| formula | space group | system | experiment | method | calculated band gap [eV] |
|---|---|---|---|---|---|
| ilmenite ZnSnO3 | - | +1.5% biaxial strain parallel to (0001) | unstrained ZnSnO3 (R-3): band gap 3.7 eV (powder, optical absorption) | DD-r2SCANH | 4.1 |
| monoclinic Sn2Pb3Se6 | C2 | - | - | PBEsol | 0.0 |
| AuC2N3 | Cmcm | - | - | evGW0@r2SCAN | 3.6 |
| AgIr2Cu | P4/mmm | on the lattice of RuIr2Cu | - | rev-vdW-DF2 | 0.0 |
| TiSiC2 | R3m | +2% biaxial strain in the (0001) plane, other dimensions held | - | HSE06 | 1.8 |
| tetragonal LiAgSc2Te4 | I-4 | - | - | PBE0 | 3.0 |
| GeGaSbS | P3m1 | - | - | r2SCAN+D3(BJ)-ATM | 0.6 |
| orthorhombic Ga4Al2N3P3 | C222 | - | - | PBEsol | 0.0 |
| tetragonal Al3P2As | P-4m2 | under 3 GPa pressure | - | DD-RSH-CAM | 2.1 |
| monoclinic CsLiMgO2 | C2/m | - | - | evGW0@r2SCAN | 5.8 |
| orthorhombic Li3Rh6Si2Ge | Immm | - | - | PBEsol | 0.0 |
| tetragonal FeNi2HgN | P4/mmm | - | - | PBEsol | 0.0 |
| tetragonal Ti3WCu2 | P4/mmm | - | - | PBEsol | 0.0 |
| trigonal InAl2P3 | P3m1 | +0.5% biaxial strain parallel to (0001) | - | revM06 | 3.3 |
| rhombohedral BaSbO3 | R-3 | - | BaSbO3 (breathing-distorted cubic perovskite, Fm-3m): smallest direct gap 2.54 eV (powder, 300 K, diffuse reflectance spectroscopy) | HISS+SOC | 2.2 |
| NbCuNi6 | Cmmm | -1% biaxial strain in the (001) plane | - | HSE12 | 0.0 |
| rhombohedral Na2LiAc3Sb3H3 | R32 | - | - | HSE06 | 1.3 |
| CdCN2 | R-3m | - | - | HSE06 | 3.6 |
| monoclinic ordered TiS1.5Se0.5 | C2/m | with the lattice vectors of Zr2S3Se | - | HSE06+D3(BJ) | 0.8 |
| Zr3SeS5 | R3 | +1% biaxial strain in the (0001) plane | - | HSE06+D3 | 1.7 |
| monoclinic CaGe3S4 | Pm | - | - | BEEF-vdW | 0.8 |
| trigonal Ca2Ga2Se5 | P-3m1 | - | - | evGW@r2SCAN | 1.6 |
| monoclinic K2GeBr4 | C2/m | (001) biaxial strain, ε_∥ = +1%, ε_⊥ = 0 | - | HSE06 | 3.1 |
| cubic ordered Hf0.25Ti0.75P | Pm-3m | - | - | HSE06 | 0.0 |